Calculated properties

Within PBEsol, chalcopyrite-type zinc silicon phosphide is found to have an electronic dielectric constant of 10.8. As measured, it has an electronic permittivity of 9.26 (in the basal plane, 300 K, infrared reflectivity).
Within HSE06+D3, hauerite (manganese disulfide) (remark: D3 may have made this false) is found to have a calculated E$_g$ of 2.12 eV. When MnS2 (Pa-3) is measured, the band gap is 2.0 eV (approximate value quoted from Zhou et al.).
orthorhombic SiS2 (space group Ibam) was studied in PBEsol, where its a-axis lattice constant equals 6.041 Å, its cell length b equals 9.373 Å and its unit cell dimension c equals 5.545 Å. Experiment gives SiS2 (Ibam) a = 5.564 Å (structure determination, on the paper's own axes).
spinel cadmium indate (space group Fd$\bar{3}$m) (on the r2SCAN structure) was studied in G0W0@PBE, where its calculated E$_g$ equals 2.41 eV.
cubic strontium titanate was studied in PBE, where its orientation-averaged shear modulus G equals 109 GPa, its polycrystalline Young's modulus E equals 269 GPa, its aggregate Poisson's ratio equals 0.237, its C11 equals 314 GPa, its C12 equals 98.7 GPa and its C13 equals 98.7 GPa. Experiment gives SrTiO3 (Pm-3m) a shear modulus of 116.8 GPa, a Young's modulus of 285 GPa, a Poisson's ratio of 0.236, a C11 of 316 GPa (cubic, single crystal, 298 K, adiabatic) and a C12 of 103 GPa (cubic perovskite, 298 K).
Within HSE06+D3, 3C-silicon carbide (space group F$\bar{4}$3m) is found to have an E$_f$ of -0.35 eV per atom. Experiment gives it a formation enthalpy of -65.3 kJ/mol (β, cubic, 298 K).
Within PBE+U, chromia (space group R$\bar{3}$c) (remark: of the electrons alone, at long wavelengths) is found to have a refractive index of 2.54 and a birefringence Δn of 0.0660. As measured, it has a refractive index of 2.551 (at 589 nm, 298 K).
Within diffusion Monte Carlo, calcium metaniobate (space group Pbcn) (on the r2SCAN structure) is found to have an atomisation energy per atom of 6.65 eV per atom.
Within revTPSS, strontium digermanide (space group P$\bar{3}$m1) is found to have an E$_f$ of -0.57 eV per atom.
Within HSEsol, In$_3$AgK$_2$Se$_6$ (space group C2/c) is found to have an a-axis lattice constant of 11.684 Å, a cell length b of 11.666 Å, a unit cell dimension c of 21.176 Å and a β of 98.19 °.
Ga$_3$Sc$_5$ (space group P6$_3$/mcm) was studied in PET-OMATPES (a learned potential that was trained on r2SCAN), at its own relaxed structure and not DFT's, where its atomic volume equals 21.1 A^3/atom.
Within HSE06+D3, palladium hydride (space group Fm$\bar{3}$m) is found to have a bulk modulus K of 215 GPa. As measured, PdH (Fm-3m) has a bulk modulus of 159 GPa (X-ray diffraction to 100 GPa).
Within HSE06+D3, gold monoselenide (space group C2/m) is found to have a calculated E$_g$ of 0.00 eV. In experiments on it, the band gap is 0.6 eV (α, bulk).
Within optB88-vdW, perovskite potassium cobalt fluoride (remark: in its own antiferromagnetic order) is found to have a net spin moment of 0.00 μ_B/atom.
A15 IrTi$_3$ (space group Pm$\bar{3}$n) was studied in PBE0, where its atomic volume equals 15.5 A^3/atom. Experiment gives it a volume of 15.71 Å³/atom (diffraction).
SmK$_3$As$_2$S$_8$ (space group C2/c) was studied in LAK, where its atomic volume equals 28.1 A^3/atom. Experimentally, it has a volume of 27.49 Å³/atom (220 K, diffraction).
CsGdHgSe3 (space group Cmcm) was studied in vdW-DF-cx, where its atomic volume equals 30.8 A^3/atom. Experimentally, CsGdHgSe3 (Cmcm) has a volume of 30.58 Å³/atom (153 K, diffraction).
Within RPBE, zinc blende cadmium selenide (space group F$\bar{4}$3m) is found to have a C33 of 50.8 GPa, a C44 of 21.0 GPa and a C66 of 21.0 GPa.
indium phosphide was studied in PBEsol, where its bulk modulus K equals 67 GPa. Experiment gives it a bulk modulus of 72.9 GPa.
Pd2HfIn (space group Fm-3m) was studied in rev-vdW-DF2, where its atomic volume equals 17.5 A^3/atom.
Within MS2, MnV2O4 (space group Fd-3m) is found to have a net spin moment of 0.43 μ_B/atom. When it is measured, the saturation moment per atom is 0.3 μB (spinel, 4.2 K).
Within HSE06+D3, tetraindium triselenide (space group Pnnm) is found to have a Θ$_D$ of 204 K. Experiment gives it a Debye temperature of 198 K (from elastic constants, ultrasonic pulse-echo).
Co2TiSi (space group Fm-3m) was studied in RPBE, where its site-resolved spin magnetic moment of Co equals 1.05 Bohr magnetons and its site-resolved spin magnetic moment of Ti equals 0.03 Bohr magnetons.
Within B3LYP, hcp holmium is found to have an a-axis lattice constant of 3.632 Å and a unit cell dimension c of 5.676 Å. In the lab, Ho (P63/mmc) shows a = 3.578, c = 5.618 Å (α, hP2, 298 K).